- α-Bi2SeO5 [Aem2], -4.5% biaxial strain in the (100) plane: r2SCAN+D3(BJ) hole eff. mass (directional harmonic avg.) 2.358 m_e, mean in-plane stress σ_∥ (positive = tensile) -5.196 GPa
- rhombohedral As3Ga2In5P4 [R3m]: GFN1-xTB (tight binding) bulk modulus B_0 63 GPa
- tetragonal Co5PtTi4 [P4/mmm]: SevenNet-l3i5 (machine-learned potential) volume 13.2 Å³/atom
- rhombohedral BiO14Pb4Sb3 [R-3m]: GGA-PBE m_e* 1.48 m_e
- trigonal MgO4Zn3 [P3m1], -1% strain applied along the [0001] axis: PBE0@PBE calculated E_gap 3.76 eV [measured: MgO4Zn3 (alloy, P63mc): band gap = 3.83 eV (film, optical absorption)]
- orthorhombic GeNi, -2% isotropic strain within the (010) plane: r²SCAN electronic density of states near the Fermi level (within about 0.2 eV) 0.279 states/eV per atom
- GaAlS3 [Cm]: GGA-PBE (remark: doubtful) hole eff. mass (directional harmonic avg.) 1.072 m_e
- trigonal AsCuILu [P3m1]: PET-OMat-S+D3(BJ) (machine-learned potential) enthalpy of formation -0.55 eV per atom
- Cu2Sb [P4/nmm], +1.5% biaxial strain in the (001) plane: DFT-LDA volume 15.6 Å³/atom [measured: unstrained Cu2Sb (P4/nmm): volume = 16.28 Å³/atom (diffraction)]
- trigonal Co6Pd [P-3m1], -1.5% isotropic strain within the (0001) plane: GGA-PBEsol volume 10.8 Å³/atom
- rhombohedral AlBiInP [R3m]: PET-MAD-S 1.6 (machine-learned potential) volume 28.5 Å³/atom
- monoclinic C2GePb3 [P21]: GGA-PBE volume 23.3 Å³/atom